Simulation summary

| Compound | Symmetry | Case | Theory | Remark | Result | experiment |
|---|---|---|---|---|---|---|
| ScYN$_2$ | P-3m1 | carbon replacing nitrogen (next to 6 Y), site fraction 1/24 | LDA | doubtful: the run may have ended in a false, metastable or unconverged electronic or spin state | computed electronic gap between occupied and empty levels 0.000 eV | - |
| Hg$_6$CdZnS$_4$Te$_2$Se$_2$ | Cm | - | N12 | - | V/N 28 Å³/atom | - |
| FeAl3Si2 | Pbcn | Mo substituting for Fe, 1 in 4 | PET-OMat-S (machine-learned potential) | - | energy of substitution 1.3 eV | - |
| Zn$_3$Pt$_{12}$Nb | P4/mmm | aluminum replacing platinum (site 1 of 5), site fraction 1/24 | r2SCAN+SOC | doubtful: it includes the strain energy of another functional's geometry | energy of substitution -0.3 eV | - |
| Ta$_5$B$_2$Ge | Fmmm | hafnium replacing tantalum (4-fold site), site fraction 1/20 | r2SCAN+SOC | doubtful: it includes the strain energy of another functional's geometry | energy of substitution 1.0 eV | - |
| Al$_3$GaMn$_4$ | Pmmm | neutral manganese vacancy defect (next to 8 Al and 4 Mn), calculated in a cell of 32 atoms | r2SCAN | - | DOS near E$_F$ (about ±0.4 eV) 0.512 states/eV per atom; spin polarization around the Fermi energy -33.19 %; net spin magnetic moment per cell 42.03 Bohr magnetons; largest on-site spin moment 3.303 Bohr magnetons | - |
| PbPtAsO$_6$ | P312 | neutral copper at an interstitial site, calculated in a cell of 27 atoms | r2SCAN | - | largest displacement of a host atom 0.187 Å | - |
| Mo1 Se8 Ti2 W1 | Imm2, No. 44 | cadmium substitutional on titanium, site fraction 1/4 | r2SCAN+D3(BJ) | - | DOS near E$_F$ (about ±0.4 eV) 0.249 states/eV per atom | - |
| In$_2$Sc$_4$YN$_7$ | C2/m | - | r2SCAN | - | unit-cell parameter a 10.68 Å; unit cell dimension b 3.266 Å; unit-cell edge length c 9.852 Å | - |
| Cd$_2$MgS$_3$ | Cmc2$_1$ | (100)-oriented surface, 12.2 Å thick | PET-OMAD-S+D3(BJ) (machine-learned potential) | - | surface formation energy 0.6 J m⁻² | - |
| NbRu5 | Cmmm | (100) surface, 3.8 Å film | vdW-DF3-opt1 | - | workfunction 4.6 eV | - |
| NiIr$_9$Ti$_2$ | P4/mmm | neutral nitrogen at an interstitial site, supercell size: 48 atoms, reference: pure elements | PET-OMAD-S (machine-learned potential) | - | defect formation energy 1.4 eV | - |
| CuAl | P2$_1$/m | - | vdW-DF-C09 | - | V/N 14 Å³/atom | CuAl (C2/m): volume = 14.03 Å³/atom (diffraction) |
| Ru$_3$Cr | P-6m2 | tungsten replacing chromium, site fraction 1/9 | PBEsol+DMFT | - | largest paramagnetic-state d-shell local moment at long times 0.553 Bohr magnetons; instantaneous d-shell moment (maximum over sites) 2.162 Bohr magnetons | - |
| L12 SnPt$_3$ | Pm-3m | beryllium replacing platinum, doped with 4.17% beryllium | PBEsol | - | unit-cell parameter a 4.001 Å; mean dopant–neighbour distance over the 12 closest atoms 2.853 Å; relative change in mean atomic volume -0.383 % | - |
| Ca$_2$PF | Pmmn | (010)-oriented surface, 10.6 Å thick | TPSS | doubtful: it includes the strain energy of another functional's geometry | surface formation energy 0.8 J m⁻² | - |